{"compound": "tetradymite Bi2Te2S", "system": "applied [1-100]–[0001] shear of +3.38%", "method": "r2SCAN+rVV10", "calculated band gap [eV]": 0.56, "lab value": "unstrained Bi2Te2S (R-3m): band gap = 0.22 eV (polycrystal, from the Seebeck coefficient against temperature)"}
{"compound": "trigonal SnHgS2", "space_group": "P-3m1", "method": "TM", "remark": "doubtful: the gap is so narrow that the bands may be crossed or inverted", "calculated band gap [eV]": 0.03}
{"compound": "Zr3As4", "space_group": "I-43d", "method": "PBEsol", "calculated band gap [eV]": 0.00}
{"compound": "rhombohedral InAlO3", "space_group": "R-3", "system": "constrained to the GaAlO3 lattice", "method": "LDA", "calculated band gap [eV]": 3.94}